Calculated properties

Si3C2Ge(100) slab (Imm2), slab thickness = 7.8 Å
functional: GGA-PBE
ionization energy: 5.24 eV

SnSiGe2(11-20) slab (R3m), H-capped slab of thickness 6.2 Å
functional: PBE+D3(BJ)
ionization energy: 4.59 eV

W2MoS5Se, Br-for-S substitution (site 4 of 5) in a sheet, 1 out of 15
functional: GGA-PBEsol
remark: doubtful
ionization energy: 4.48 eV

Al2Cl5F, 2D sheet
functional: LDA
remark: doubtful
ionization energy: 7.73 eV

Hf2ZrS6 (C2/m), sheet, 2 layers
functional: r²SCAN
ionization energy: 6.66 eV

GeSb2S2Te2 (R3m), 2D sheet, 1L
functional: rev-vdW-DF2
remark: doubtful
ionization energy: 6.40 eV

GeSiO4(010) slab (Cmmm), slab thickness = 9.2 Å
functional: PBEsol+D3(BJ)
ionization energy: 7.55 eV

AlIn2Se2S, sheet
functional: HSE06@PBE
remark: doubtful
ionization energy: 6.36 eV

stannic selenide, 2D sheet
functional: LDA
ionization energy: 6.26 eV

ScAlN2 (P3m1), (11-20) surface, 5.0 Å film
functional: GGA-PBEsol
ionization energy: 4.36 eV

Sc2InN3, film, in (001) orientation,, roughly 10 Å in thickness, a {110} face of the cubic parent, outermost scandium substituted with aluminum
functional: HSE
ionization energy: 5.46 eV

Pb5S4Se (R-3m), (11-20) surface, 4.2 Å film
functional: MS2
ionization energy: 4.93 eV

SrGeTeS6(11-20) slab (P312), slab thickness = 12.7 Å
functional: GGA-PBEsol
remark: doubtful: the cells may differ in a second way, such as a distortion that only some of them made, so their differences needn't come from the stated change
ionization energy: 6.38 eV

SrCuSb (P63/mmc), (11-20) surface, 8.9 Å film
functional: r²SCAN
ionization energy: 3.75 eV

Ge2SSe (P21/m), 2D sheet, 1L
functional: HSE06@PBE
ionization energy: 5.19 eV
observed: Ge2SSe (alloy, Pnma): ionisation energy 5.6 eV (XPS)

HfSn2S4Se2, neutral Se on the S site (site 3 of 4) in a sheet, calculated in a cell of 27 atoms
functional: GGA-PBE
remark: doubtful
ionization energy: 6.34 eV

InGa3AlAs5(010) slab (Imm2), slab thickness = 4.1 Å
functional: GGA-PBEsol
ionization energy: 5.12 eV

hexagonal gallium mononitride(10-10) slab, slab thickness = 13.8 Å
functional: GGA-PBEsol
ionization energy: 5.75 eV
observed: GaN (P63mc): ionisation energy 7.5 eV (p-type; sum of electron affinity and band gap)

2H-WSSe (P63mc), 2D sheet, 2 monolayers
functional: r2SCAN+D3(BJ)
remark: doubtful
ionization energy: 4.50 eV

4H-carborundum(10-10) slab, H-capped slab of thickness 5.3 Å
functional: RPBE
ionization energy: 5.06 eV

copper thiogallate(100) slab (Pmn21), slab thickness = 5.7 Å
functional: GGA-PBE
ionization energy: 5.34 eV

Y2Sc3N5(110) slab (I4/mmm), slab thickness = 9.3 Å
functional: PW91
ionization energy: 2.93 eV

cubic indium mononitride(110) slab, slab thickness = 8.8 Å
functional: revPBE+D3(BJ)
ionization energy: 5.06 eV

gamma-gallium monoselenide (R3m), 2D sheet, 2 monolayers
functional: rev-vdW-DF2
ionization energy: 5.67 eV
observed: GaSe (P-6m2): ionisation energy 5.4 eV (ultraviolet photoemission in ultrahigh vacuum)